DFT results

We ran r²SCAN on WV (space group Cmme) (remark: without LO-TO splitting) and found that its highest Γ-point phonon frequency is 285 cm-1. When InGa2B2As5 (space group R3m) is calculated with r²SCAN, the lowest q = 0 optical phonon frequency ν_opt (minus sign if imaginary) is 38.78 cm-1. When RhKSe₂ (space group R3̄m) is calculated with HSE06, the calculated band gap is 1.80 eV. We ran PBEsol+DMFT on AlB2-type niobium diboride (+3.6% shear deformation between [112̄0] and [0001]) and found that its largest screened d-shell local moment in the paramagnetic phase is 0.097 μB, its max. d-shell μ_inst is 1.678 μB and its effective mass enhancement is 1.062. When AuSr₂N (space group R3̄m) is calculated with PBEsol, the B_0 is 49 GPa. We ran optB86b-vdW on InScSb₂Te₆ (space group R3m) (keeping the ScBiSb₂Te₆ lattice) and found that its near-Fermi-level density of states (DOS, window half-width ≈ 0.2 eV) is 0.207 states/eV per atom. We ran r2SCAN+D3(BJ)-ATM on Ga₂Se₅ (space group I4/m) (remark: doubtful) and found that its harmonic average of the effective mass of holes over crystal directions is 0.610 mₑ. We ran DSH on MgB₂C₂ (space group Pnnm) (external pressure of 10 GPa) and found that its calculated band gap is 2.05 eV. When Nb₅Ti (space group Cmmm) is calculated with r²SCAN, the lowest q = 0 optical phonon frequency ν_opt (minus sign if imaginary) is 88.80 cm-1. When AgPtEuGe₂ (space group I4̄m2) is calculated with PBEsol (remark: not the ground state), the B_0 is 98 GPa. When Zn₃Cd₃S₂Te₄ (space group Cm) is calculated with MACE-MPA-0 (machine-learned potential), the cell volume per atom is 29.7 A^3/atom. We ran HSE06+BSE on ScAlN2 (space group P-4m2) (+2% biaxial strain in the (110) plane, other dimensions held) and found that its binding energy E_b of the lowest-energy direct exciton is 0.457 eV and its refractive index at λ = 589 nm from the Bethe–Salpeter equation is 2.451. We ran PET-OMAD-S (machine-learned potential) on MgSO₄ (anhydrous magnesium sulfate) (space group Pmn2₁) (remark: without LO-TO splitting) and found that its highest Γ-point phonon frequency is 1204 cm-1. In the lab, MgSO4 (Pnma) shows a highest zone-centre phonon of 1256 cm⁻¹ (powder, Raman spectroscopy). When 3R-tungsten(IV) selenide is calculated with rVV10, the lowest q = 0 optical phonon frequency ν_opt (minus sign if imaginary) is 164.0 cm-1, the lattice thermal conductivity at 300 K, averaged over x, y and z is 30.68 W/(m·K), the basal-plane (⊥ c) lattice thermal conductivity at T = 300 K is 44.63 W/(m·K), the c-axis κ_lat at 300 K is 2.781 W/(m·K) and the average κ_L at 300 K (isotopically pure) is 32.70 W/(m·K). Measurements on WSe2 (P63/mmc) find a thermal conductivity of 40 W/(m K) (in the basal plane, 295 K, time-domain thermoreflectance) and a thermal conductivity of 2.45 W/(m K) (along c, 295 K, time-domain thermoreflectance). We ran r²SCAN on ZnSe (space group R3m) (remark: without LO-TO splitting) and found that its highest Γ-point phonon frequency is 237 cm-1. Experiment gives ZnSe (zincblende, F-43m) a highest zone-centre phonon of 207 cm⁻¹ (Raman scattering). We ran rev-vdW-DF2 on Zn₃Cd₂MgSe₆ (space group Pmm2) (remark: doubtful: it includes the strain energy of another functional's geometry) and found that its E_f is -0.73 eV/atom. When TiSi2C3 (space group P3m1) is calculated with rev-vdW-DF2+SOC (remark: doubtful), the CBM effective mass is 0.83 mₑ. We ran r2SCAN+SOC on AlZnNi₃Ca (space group P2/m) and found that its near-Fermi-level density of states (DOS, window half-width ≈ 0.2 eV) is 0.540 states/eV per atom. When Ir₆Hf₃MnMg₂ (space group Immm) is calculated with r2SCAN+rVV10, the E_f is -0.85 eV/atom. When tetragonal perovskite monostrontium ruthenate (space group I4/mcm) (+2% axial strain along [001] at fixed cross-section) is calculated with r²SCAN, the mean nearest-neighbour distance is 2.113 Å, the shortest bond length from O to its first coordination sphere is 1.983 Å and the distance from O to its farthest first-shell neighbor is 2.034 Å. We ran PET-OMAD-S (machine-learned potential) on SiS₂ (silicon(IV) sulfide) (space group Pna2₁) (biaxial ε_∥ = +0.75%, (001) plane) and found that its E_strain is 0.479 meV per atom and its mean in-plane stress σ_∥ (positive = tensile) is 0.468 GPa. When PtTiSi (space group F4̄3m) (external pressure of 3 GPa) is calculated with r²SCAN, the cell volume per atom is 16.6 A^3/atom. When Sn₂TlRbCl₆ (space group R3) is calculated with PBEsol, the D_calc is 3.823 g cm⁻³, the mean nearest-neighbour distance is 2.759 Å, the unit-cell parameter a is 7.870 Å, the cell length c is 17.98 Å and the Sn-site bond length averaged over the 6 nearest neighbours is 2.831 Å. When RbK2LaBr6 (space group R3) is calculated with optB88-vdW, the cell volume per atom is 40.5 A^3/atom.